According to HSE, the Ti-Ag-In compound TiAg2In (space group Fm-3m, no. 225) has a density of states within about 0.2 eV of the Fermi energy of 0.462 states/eV per atom and a Fermi velocity averaged over the Fermi surface of 4.775 10⁵ m/s.
At the HSE06+BSE level, BaTa2O6 (space group P-31m) (+1.6% biaxial strain in the (0001) plane, other dimensions held) shows a ground-state direct-exciton binding energy of 1.080 eV, an optical gap (lowest bright exciton) of 4.765 eV and a refractive index at 589 nm including excitonic effects of 2.087.
According to r²SCAN, the Zr-Rh-Ni-Ga compound ZrRhNiGa (space group F-43m, no. 216) has a mass density of 8.991 g/cm³, an average nearest-neighbour interatomic distance of 2.684 angstrom, a unit-cell edge length a of 6.200 angstrom and an average Ga-site bond length (8 nearest neighbors) of 2.684 angstrom.
According to GGA-PBEsol, WVGeSi3 (space group Cm, no. 8) has a V/N of 13.4 Å³/atom.
According to HSE, PbSiP2 (space group I-42d, no. 122) (lattice fixed to that of CdSiP2) has a density of states within about 0.2 eV of the Fermi energy of 0.190 states/eV per atom.
At the DFT-LDA level, K2RhO2F (space group P-3m1, no. 164) (remark: doubtful: it includes the strain energy of another functional's geometry) shows a formation energy per atom of -1.88 eV atom⁻¹.
At the LDA+SOC level, HfSnS2Te2 (space group P3m1, no. 156) shows a calculated bandgap energy of 0.00 eV.
At the r2SCAN+D3(BJ) level, francium zinc phosphide (Fr4ZnP2) (space group R-3m, no. 166) shows a calculated minimum direct band gap of 1.057 eV.
As measured, unstrained SiC (3-layer polytype, F-43m) has a highest zone-centre phonon of 795 cm⁻¹ (Raman). At the r²SCAN level, 2H-SiC (space group P63mc, no. 186) (+1.5% [1-100]/[0001] shear strain) (remark: without LO-TO splitting) shows a top zone-centre optical mode of 848 1/cm.
According to r²SCAN, the Ba-La-Mg compound BaLaMg2 (space group P4/mmm, no. 123) has a density of states within about 0.2 eV of the Fermi energy of 1.061 states/eV per atom, a Fermi velocity averaged over the Fermi surface of 2.925 10⁵ m/s, a polycrystalline shear modulus in the Voigt-Reuss-Hill approximation of 14.68 GPa, a modulus of elasticity (Hill average) of 36.80 GPa, an elastic constant C11 of 56.07 GPa and an elastic constant C12 of 0.07 GPa.
At the DFT-LDA level, AlCo3Ge2 (space group P6/mmm) shows a density of states within about 0.2 eV of the Fermi energy of 0.700 states/eV per atom and a maximum local spin moment of 0.000 Bohr magnetons.
At the r²SCAN level, the Ru-Cu compound Ru7Cu (space group Fm-3m, no. 225) shows a V/N of 13.4 Å³/atom.
When ZnSe (zincblende, F-43m) at ambient pressure is measured, the bulk modulus is 62.4 GPa. At the GGA-PBEsol level, wurtzite ZnSe (space group P63mc, no. 186) (3 GPa) shows a bulk elastic modulus of 78 GPa.
According to r²SCAN, mercury zinc tin antimonide (HgZnSn2Sb4) (space group I-4, no. 82) (+3% [110]/[001] shear strain) has a calculated bandgap energy of 0.00 eV.
At the HSE level, the Ti-Co compound Ti3Co (space group P63/mmc, no. 194) shows a formation energy per atom of 0.22 eV atom⁻¹.
At the rVV10 level, zirconium selenide (ZrSe3) (space group P21/m, no. 11) shows a formation energy per atom of -1.03 eV atom⁻¹.
At the r²SCAN level, ordered Ge0.4Si0.6 (space group Imm2, no. 44) shows a V/N of 21.1 Å³/atom.
According to HSE, tetragonal BaWO4 (initial space group I41/a) has a calculated minimum direct band gap of 6.305 eV.
At the HSE level, the Hf-Zn-In compound Hf3Zn2In (space group P4/mmm, no. 123) shows a density of states within about 0.2 eV of the Fermi energy of 0.628 states/eV per atom.
At the MACE-MPA-0 (machine-learned potential) level, TiPt3In2 (space group P4/mmm) (remark: doubtful: it relaxed to a cell whose proportions differ from the given one's by over 8%) shows a formation energy per atom of -0.60 eV atom⁻¹.
At the HSE level, the Hf-Nb-Al compound Hf2NbAl (space group P4/mmm, no. 123) shows a calculated bandgap energy of 0.00 eV.
According to r2SCAN+SOC, Ta2Nb2CN (space group P3m1, no. 156) (+1% (11-20) biaxial strain) has a calculated bandgap energy of 0.00 eV.
At the sX-LDA level, LaScO2Te (space group I4mm, no. 107) shows a calculated bandgap energy of 1.38 eV.
At the rVV10 level, InSbS3 (space group Pmn21, no. 31) shows a conduction-band effective mass of 0.46 m₀.
At the GGA-PBEsol level, PbSi4C5 (space group I-4, no. 82) shows a formation energy per atom of 0.12 eV atom⁻¹.
At the LAK level, Nb2VMn3Al6 (space group Imm2) shows a calculated bandgap energy of 0.46 eV.
Experiment gives YN (fcc, Fm-3m) a formation enthalpy of -71.5 kcal/mol (298 K). According to SCAN, yttrium nitride (YN) (space group P63/mmc, no. 194) (remark: doubtful: it includes the strain energy of another functional's geometry) has a formation energy per atom of -1.89 eV atom⁻¹.
At the GGA-PBEsol level, Na2O (space group Fm-3m) (remark: without LO-TO splitting) shows a top zone-centre optical mode of 281 1/cm.
According to PET-OMat-S+D3(BJ) (machine-learned potential), Mg2SnGeN4 (space group Pmn21, no. 31) (remark: without LO-TO splitting) has a top zone-centre optical mode of 707 1/cm.
According to GGA-PBEsol, indium gallium magnesium oxide (InGaMgO4) (space group R3m, no. 160) has a softest optical mode frequency at q = 0 (negative if unstable) of 99.29 1/cm.
At the PET-MAD-S 1.6 (machine-learned potential) level, ordered In0.75Al0.25As (space group Pm, no. 6) shows a V/N of 26.9 Å³/atom.
At the GFN1-xTB (tight binding) level, wurtzite BP (space group P63mc, no. 186) (-0.8% axial strain in the [0001] direction) shows a strain energy of 0.992 meV/atom and an applied uniaxial stress (σ > 0 for tension) of -3.348 GPa.